Simulation summary

- trigonal ordered Ga0.625Al0.375Se in P3m1: PBE+D3(BJ) lattice parameter along the a axis 3.756 Å, unit-cell parameter c 32.05 Å
- trigonal ordered Mg0.5Zn0.5O in P3m1: GGA-PBEsol lattice parameter along the a axis 3.267 Å, unit-cell parameter c 5.131 Å, ρ_calc 4.260 g/cm^3, avg. NN distance r_NN 1.973 Å, Mg–neighbour distance averaged over the 4 closest atoms 1.971 Å
- trigonal ordered W0.5Mo0.5SeTe in P3m1, vanadium substitutional on tungsten, sublattice concentration 1/4: r2SCAN+D3(BJ) lattice parameter along the a axis 3.429 Å, unit-cell parameter c 13.43 Å, mean distance between the dopant and its 6 nearest neighbours 2.582 Å, change in average atomic volume -0.545 %
- hexagonal Re2Hf in P63/mmc: r²SCAN lattice parameter along the a axis 5.249 Å, unit-cell parameter c 8.601 Å [observed: a = 5.258, c = 8.611 Å (C14)]
- Co in Fm-3m, Mn substituting for Co, 12.5% Mn: GGA-PBEsol lattice parameter along the a axis 3.475 Å, mean distance between the dopant and its 12 nearest neighbours 2.457 Å, change in average atomic volume 0.390 %
- tetragonal NbP in I41md: r²SCAN lattice parameter along the a axis 3.336 Å, unit-cell parameter c 11.45 Å [observed: a = 3.335, c = 11.379 Å (non-centrosymmetric tetragonal, 300 K, powder XRD)]
- monoclinic GeSi3C3Sn in Pm: r²SCAN lattice parameter along the a axis 5.920 Å, lattice constant b 3.369 Å, unit-cell parameter c 11.24 Å, cell angle beta (conventional cell) 90.04 degrees
- YTaO4 in P21: GGA-PBE lattice parameter along the a axis 5.194 Å, lattice constant b 5.214 Å, unit-cell parameter c 5.422 Å, ρ_calc 7.621 g/cm^3, avg. NN distance r_NN 2.040 Å, cell angle beta (conventional cell) 97.80 degrees [observed: YTaO4 (phase not stated): density 7.5 g/cm³ (Nb-activated phosphor)]
- trigonal YGe2SbTe5 in P3m1, lead substitutional on antimony, sublattice concentration 1/4: rev-vdW-DF2 lattice parameter along the a axis 4.267 Å, unit-cell parameter c 17.38 Å, mean distance between the dopant and its 6 nearest neighbours 3.211 Å, change in average atomic volume 0.539 %
- rocksalt MnO, antimony substitutional on manganese, sublattice concentration 1/16: GGA-PBE (remark: not the ground state) lattice parameter along the a axis 4.511 Å, mean distance between the dopant and its 6 nearest neighbours 2.314 Å, change in average atomic volume 4.633 %
- monoclinic MoTe2 in P21/m: PBE+D3(BJ) lattice parameter along the a axis 6.337 Å, lattice constant b 3.469 Å, unit-cell parameter c 13.27 Å, ρ_calc 8.018 g/cm^3, avg. NN distance r_NN 2.729 Å, cell angle beta (conventional cell) 94.06 degrees [observed: a = 6.335, b = 3.471, c = 13.853 Å (monoclinic 1T', powder, 300 K, X-ray pair distribution function refinement, on the paper's own axes), density 7.67 g/cm³ (β, monoclinic)]
- tetragonal Si5C3Ge2 in I-4m2: r²SCAN lattice parameter along the a axis 3.360 Å, unit-cell parameter c 24.67 Å
- ordered Hf0.5Zr0.5NCl, sheet: GGA-PBEsol lattice parameter along the a axis 3.572 Å, vertical distance between the top and bottom atoms 6.173 Å
- tetragonal ZnLi in P4/mmm: GGA-PBEsol lattice parameter along the a axis 3.029 Å, unit-cell parameter c 3.032 Å
- rhombohedral CdGePAs in R3m, sulfur substitutional on arsenic, sublattice concentration 1/7: GGA-PBEsol lattice parameter along the a axis 4.079 Å, unit-cell parameter c 20.07 Å, mean distance between the dopant and its 4 nearest neighbours 2.475 Å, change in average atomic volume -0.486 %
- tetragonal MoTiN in I-4m2: GGA-PBE lattice parameter along the a axis 4.246 Å, unit-cell parameter c 8.028 Å, ρ_calc 7.242 g/cm^3, avg. NN distance r_NN 2.083 Å, smallest interatomic separation 2.079 Å
- wurtzite LiF, oxygen substitutional on fluorine, sublattice concentration 1/18: GGA-PBEsol lattice parameter along the a axis 3.127 Å, unit-cell parameter c 4.737 Å, mean distance between the dopant and its 4 nearest neighbours 1.949 Å, change in average atomic volume 0.494 %
- orthorhombic PtIrHf2Si2 in Pmc21: r²SCAN lattice parameter along the a axis 3.889 Å, lattice constant b 7.468 Å, unit-cell parameter c 6.524 Å
- MnP-type PdGe, silicon substitutional on germanium, sublattice concentration 1/16: GGA-PBEsol lattice parameter along the a axis 5.763 Å, lattice constant b 3.514 Å, unit-cell parameter c 6.223 Å, mean distance between the dopant and its 8 nearest neighbours 2.603 Å, change in average atomic volume -0.485 %
- cubic Si4Ge3C in P-43m, aluminum substitutional on silicon, 25% Al doping: GGA-PBE lattice parameter along the a axis 5.329 Å, average distance from the dopant site to its nearest neighbor 2.058 Å, change in average atomic volume 1.484 %
- monoclinic Ni7Pt in C2/m, palladium substitutional on nickel (site 4 of 4), 3.57% Pd doping: GGA-PBEsol lattice parameter along the a axis 8.704 Å, lattice constant b 5.027 Å, unit-cell parameter c 4.344 Å, mean distance between the dopant and its 12 nearest neighbours 2.557 Å, change in average atomic volume 1.267 %
- In2PAs in P-4m2, Sn substituting for As, 25% Sn: GGA-PBEsol lattice parameter along the a axis 4.245 Å, unit-cell parameter c 6.118 Å, mean distance between the dopant and its 4 nearest neighbours 2.722 Å, change in average atomic volume 2.939 %
- Cu3Ge in P-6m2: GGA-PBEsol lattice parameter along the a axis 2.691 Å, unit-cell parameter c 8.197 Å
- monoclinic NbYO4 in P2/c: GGA-PBE lattice parameter along the a axis 5.119 Å, lattice constant b 5.474 Å, unit-cell parameter c 5.327 Å, ρ_calc 5.498 g/cm^3, avg. NN distance r_NN 1.971 Å, cell angle beta (conventional cell) 95.90 degrees [observed: NbYO4 (β-fergusonite, C2/c): density 5.57 g/cm³ (calculated from cell)]